First-principles data

compound, space group, case, experiment, theory, remark, theoretical band gap [eV]
monoclinic sodium zinc germanide (Na6ZnGe2), "C2/m, No. 12", -, -, r2SCAN, -, 0.00
trigonal InAlAsSb, "P3m1, No. 156", -, -, LDA, -, 0.00
orthorhombic Ga2AlAsSb2, "Imm2, No. 44", "(100) facet, slab thickness = 8.6 Å", -, HSE06@PBE, -, 1.04
monoclinic silver phosphide (AgP2), "P21/c, No. 14", "(001) facet, slab thickness = 18.1 Å", -, PBE+D3, -, 0.27
brookite TiO2, -, "(010) facet, slab thickness = 13.8 Å", "bulk TiO2 (brookite, Pbca): band gap = 3.2 eV", PBEsol+U, -, 2.58
HfZr4N5, Immm, "(010) surface, 9.1 Å film", -, vdW-DF, -, 0.00
hexagonal aluminum boride (AlB2), "P6/mmm, No. 191", -, -, RPBE, -, 0.00
CsCl-type RbI, -, "(110) facet, slab thickness = 12.3 Å", "bulk RbI (rocksalt, Fm-3m): band gap = 6.1 eV", PBEsol, -, 3.20
orthorhombic platinum germanide (PtGe2), "Pnnm, No. 58", "(100) facet, slab thickness = 8.6 Å", "bulk PtGe2 (Pnnm): band gap = 0 eV (metallic, no gap)", rSCAN, -, 0.00
corundum-type In2O3, -, "(0001) facet, slab thickness = 4.8 Å", "bulk In2O3 (corundum (α), R-3c): optical gap = 3.7 eV", PBEsol, -, 1.21
FeTeS, Pmn21, "(100) surface, 9.0 Å film", -, PBE, doubtful, 0.00
trigonal SiSSe, "P3m1, No. 156", "free-standing 2D crystal, 2L", -, r2SCAN+D3(BJ), -, 0.80